DFT results

LAK gives TiPt2S2Se4 (P-3m1) (+1% biaxial strain in the (0001) plane) a calculated band gap of 0.00 eV. DFT (r2SCAN) predicts that HfNbCGe (P-3m1) (-2.4% biaxial strain in the (11-20) plane) has a density of states within about 0.2 eV of the Fermi level of 0.369 states/eV per atom, an energy relative to the unstrained cell of 18.27 meV/atom and a mean in-plane stress, positive in tension of -8.202 GPa. PET-OMAD-S (machine-learned potential) gives Y2Sc2Ge2N (I4/mmm) a bulk modulus of 92 GPa. hybrid DFT (HSE06) gives CsPbCoH6 (Cm) a mean electron mass of 0.66 m_e. HSE06+BSE gives Ba3Sr2Nb4O15 (P3m1) a binding energy of the lowest direct exciton of 0.599 eV and a refractive index at 589 nm with excitons of 2.272. DFT (r2SCAN) predicts that ScAuPd4 (F-43m) has a density of states within about 0.2 eV of the Fermi level of 0.566 states/eV per atom, a shear modulus (Hill average) of 59.70 GPa, a Young's modulus (Hill average) of 159.1 GPa, an elastic constant C11 of 223.9 GPa, an elastic constant C12 of 125.6 GPa and an elastic constant C44 of 67.98 GPa. BEEF-vdW predicts that CdMg5 (P-62m) has a density of states within about 0.2 eV of the Fermi level of 0.376 states/eV per atom. DFT-PBEsol predicts that TiAu4 (I4/m) has a density of states within about 0.2 eV of the Fermi level of 0.690 states/eV per atom. WC predicts that BeZn3SeTe3 (Amm2) has a mean electron mass of 0.12 m_e. WC predicts that ReCo3 (P6_3/mmc) has a net moment of 0.08 μB/atom. DFT (LDA) predicts that Y4Co4InGa (C2) (no spin) has a density of states within about 0.2 eV of the Fermi level of 0.871 states/eV per atom and an energy relative to the ferromagnetic start of 0.00 meV per Co atom. Experimentally, ZnS (P63mc) has a volume of 19.81 Å³/atom (diffraction). DFT-PBEsol gives ZnS (zinc(II) sulfide) (P3m1) a volume of 19.2 Å³/atom.